Computed values

r2SCAN+rVV10 run on Ba5Te3F4 [P4/mmm] finished: formation energy = -3.16 eV per atom
r2SCAN run on K2TlClF4 [P4/mmm] finished: density = 4.61 g/cm³, cohesive energy = 3.42 eV/atom
r2SCAN+U run on Mn2CrCl6 [Pnnm] finished: largest atomic moment = 4.46 μB
r2SCAN+rVV10 run on CuPaN2 [R-3m] finished: density = 8.48 g/cm³, energy above competing phases = 110 meV/atom, cohesive energy = 6.36 eV/atom
DD-r2SCANH with spin-orbit coupling run on Li2HfO3 [C2/c] finished: theoretical band gap = 7.31 eV
r2SCAN run on LiMg2Zr4Cu [P4/mmm] finished: density = 4.81 g/cm³, energy above competing phases = 4 meV/atom, cohesive energy = 4.02 eV/atom, states at Fermi level = 0.57 per eV per atom
r2SCAN, from the elastic constants run on RbV2HTe2 [P4/mmm] finished: longitudinal sound speed of a polycrystal = 3.67 km/s, shear sound speed of a polycrystal = 2.25 km/s, Debye temperature from the elastic constants = 254 K
r2SCAN+rVV10 run on Hf2Br6Cl [C2/m] finished: net magnetic moment = 0.00 μB per atom
a Pourbaix diagram (r2SCAN+U, with tabulated energies of ions and oxides) run on NiRuOF7 [C2/m], pH: 7 finished: driving force to decompose in water at pH 7 and 1.23 V = 0.62 eV per atom, share of its atoms other than O and H that dissolve or leave as gas at pH 7 and 1.23 V = 78 %, volume of the solids with oxygen that it turns into at pH 7 and 1.23 V, over its own = 0.4
r2SCAN run on MgAg3Au2 [R32] finished: bulk modulus = 109 GPa
r2SCAN run on RbBaFe2O3N [P-1] finished: net magnetic moment = 0.00 μB per atom
r2SCAN+rVV10 run on Pd5Br2Cl8 [P-1] finished: volume = 22.6 Å³ per atom
r2SCAN+U run on Ni5Mn7F24 [P312] finished: density = 4.36 g/cm³
PBE run on NiMnFe2O6 [R3] finished: volume = 9.8 Å³ per atom
HSE06 run on AcPtP [P63/mmc] finished: theoretical band gap = 0.00 eV
r2SCAN run on YB6 [Pm-3m] finished: formation energy = -0.46 eV per atom
r2SCAN run on Rb3Ru2O8 [R-3m] (remark: the magnetic order is undecided) finished: net magnetic moment = 0.23 μB per atom
r2SCAN linear response run on CoF3 [Cmmm] finished: magnon bandwidth by linear response = 115 meV, Curie-Weiss temperature by linear response = -632 K, magnon speed by linear response = 39.9 km/s
r2SCAN run on SrYAu2Si2 [P-6m2] finished: shear modulus = 36 GPa, Young's modulus = 95 GPa
r2SCAN run on LiYMn2S4 [P2/m] finished: density = 3.68 g/cm³, cohesive energy = 4.56 eV/atom
PBE run on CsAlS2 [I-42d] finished: net magnetic moment = 0.00 μB per atom
HSE06 run on Ba4BeHgAs4 [C2/m] finished: theoretical band gap = 0.87 eV
r2SCAN run on BaSrFeNbO6 [F-43m] finished: density = 6.01 g/cm³, energy above competing phases = 7 meV/atom, cohesive energy = 6.05 eV/atom
r2SCAN+rVV10 run on Al2Se3 [Imm2] finished: formation energy = -0.99 eV per atom [observed: Al2Se3 (phase not stated): formation enthalpy -135 kcal/mol (298 K)]